Computed values

We ran rigid-ion Morse (force field) on Sr2TiSnO6 (P4/mbm) and found that its volume is 12.7 Å³ per atom. When a free-standing 2D crystal of chromium(III) iodide (biaxially strained in plane by +1.5%) is calculated with MACE-MPA-0 (machine-learned potential), the energy relative to the unstrained cell is 2.395 meV/atom and the mean in-plane stress, positive in tension is 0.463 N/m. We ran optB88-vdW on CaSn2ZnS4 (calcium tin zinc sulfide) (P4mm, #99) and found that its density of states within about 0.2 eV of the Fermi level is 0.168 states/eV per atom. When ordered MgSn0.5Ge0.5O3 (R3, #146) is calculated with DFT (r2SCAN), the calculated smallest direct gap is 3.759 eV. We ran DFT-PBE on NbWO4 (niobium tungsten oxide) (Cmmm, #65) (under an applied pressure of 2 GPa) and found that its volume is 11.6 Å³ per atom. We ran DFT-PBE on t-zirconium dioxide ((001) in-plane biaxial strain of -3.6%, no out-of-plane cell relaxation) and found that its calculated smallest direct gap is 4.386 eV. When ZrO2 (tetragonal, P42/nmc) is measured, the smallest direct gap is 5.87 eV (film, nanostructure, 5 nm layers in Al2O3 nanolaminate, Al2O3 absorption subtracted, optical transmission and reflection). When intermetallic TiWCo4 (F-43m, #216) is calculated with DFT (r2SCAN), the magnetic moment is 1.15 μB per atom. When AuCu3-type ThSn3 ((001) plane strained biaxially by -1%) is calculated with DFT-PBEsol, the volume is 25.6 Å³ per atom. Experimentally, unstrained ThSn3 (Pm-3m) has a volume of 26.31 Å³/atom (diffraction). When ordered In0.5Al0.5N (P3m1, #156) (uniaxial [0001] strain of -4.5%) is calculated with PBE0@PBE, the calculated smallest direct gap is 3.005 eV. Experiment gives In0.5Al0.5N (alloy, wurtzite, P63mc) an optical gap of 2.56 eV (film, sputtered on sapphire, degenerate n-type 10^20-10^21 cm-3, Burstein-Moss shifted). We ran vdW-DF-cx on SnMoSe3Te (P3m1) and found that its volume is 24.1 Å³ per atom. We ran DFT-PBEsol on GaAlSb2 (P3m1) (+1% biaxial strain in the (11-20) plane) and found that its lowest optical phonon at the zone centre (negative if imaginary) is 41.90 cm⁻¹. When ordered WSe0.25Te1.75 (P3m1, #156) ((0001) plane strained biaxially by -2%) is calculated with rev-vdW-DF2, the volume is 24.1 Å³ per atom. When ordered Cs0.5Li0.5HO (Pm, #6) is calculated with MACE-MPA-0 (machine-learned potential) (remark: without LO-TO splitting), the highest zone-center phonon is 3728 cm⁻¹. We ran DFT (r2SCAN) on gallium antimonide-I and found that its volume is 28.9 Å³ per atom. When stannite-type copper zinc tin sulfide ((100) plane strained biaxially by +0.8%) is calculated with DFT-PBE (remark: doubtful), the mean in-plane stress, positive in tension is 0.559 GPa. When RuCo3Si8 (R-3m) (+2.4% biaxial strain in the (0001) plane, other dimensions held) is calculated with DFT-PBEsol, the density of states within about 0.4 eV of the Fermi level is 0.406 states/eV per atom, the energy relative to the unstrained cell is 18.79 meV/atom and the mean in-plane stress, positive in tension is 9.065 GPa. We ran PET-OMAD-S (machine-learned potential) on nitratine (sodium nitrate) (R-3c, #167) ((0001) plane strained biaxially by +1.2%) and found that its volume is 12.6 Å³ per atom. When unstrained NaNO3 (R-3c) is measured, the volume is 12.50 Å³/atom (diffraction). We ran DFT-PBEsol on TiNbAlC (titanium niobium aluminum carbide) (P-6m2, #187) ((0001) plane strained biaxially by -1%) and found that its density of states within about 0.2 eV of the Fermi level is 0.338 states/eV per atom, its energy relative to the unstrained cell is 3.177 meV/atom and its mean in-plane stress, positive in tension is -3.799 GPa. We ran r2SCAN+rVV10 on ordered Ta0.75Nb0.25W0.25Mo0.75 (Cmm2, #35) ((001) plane strained biaxially by -0.5%) and found that its density of states within about 0.2 eV of the Fermi level is 0.690 states/eV per atom. We ran rev-vdW-DF2 on RuO4 (C2/c) (at 4 GPa) and found that its electron effective mass is 3.10 electron masses. We ran DFT (r2SCAN) on intermetallic LaGa2 (P6/mmm, #191) (at the lattice parameters of SrGa2) and found that its calculated band gap is 0.00 eV. When unstrained LaGa2 (P6/mmm) is measured, the band gap is 0 eV (a metal, no gap). When cubic cesium lead trifluoride (uniaxial [001] strain of +1.5%) is calculated with DFT-PBEsol, the density is 5.890 g/cm³, the mean distance to the nearest neighbour is 2.603 Å, the shortest distance from Pb to its first shell of neighbours is 2.396 Å, the longest distance from Pb to its first shell of neighbours is 2.438 Å and the mean transverse strain is -0.262 %. As measured, unstrained CsPbF3 (Pm-3m) has a density of 6 g/cm³. When ordered MgIn0.5Ga0.5AlO4 (Pm, #6) is calculated with PBE0@PBE, the calculated smallest direct gap is 5.033 eV. We ran hybrid DFT (HSE06) on W3MoO12 (P4) and found that its calculated band gap is 1.84 eV. We ran PET-OMat-S (machine-learned potential) on Ga2AlAs3 (gallium aluminum arsenide) (P3m1, #156) (remark: without LO-TO splitting) and found that its highest zone-center phonon is 352 cm⁻¹. We ran PW91 on Fe5Si3 (iron silicide) (P63/mcm, #193) and found that its calculated band gap is 0.00 eV. In experiments on it, the band gap is 0 eV (metallic, no gap). When sphalerite-type cadmium telluride is calculated with DFT-PBE, the electron effective mass is 0.06 electron masses. Experimentally, it has an electron mass of 0.096 m_e. We ran DFT (r2SCAN) on As3 Ga6 P2 Sb1 (Cm, #8) (+2.25% shear deformation between [100] and [010]) and found that its calculated band gap is 0.54 eV. We ran DFT-PBEsol on C5 N8 Sn1 (I-4, #82) and found that its electron effective mass is 1.21 electron masses. When wolframite-type MgWO4 (P2/c) (+0.8% biaxial strain in the (100) plane) is calculated with DFT (r2SCAN), the energy relative to the unstrained cell is 1.011 meV/atom and the mean in-plane stress, positive in tension is 2.133 GPa. We ran DFT (r2SCAN) on Co2Pt5NiSi8 (cobalt platinum nickel silicide) (Cm, #8) and found that its density of states within about 0.4 eV of the Fermi level is 0.233 states/eV per atom. We ran AM05 on manganese(II) telluride (P63/mmc, #194) ((0001) plane strained biaxially by -1.5%) (remark: doubtful) and found that its density of states within about 0.2 eV of the Fermi level is 0.352 states/eV per atom.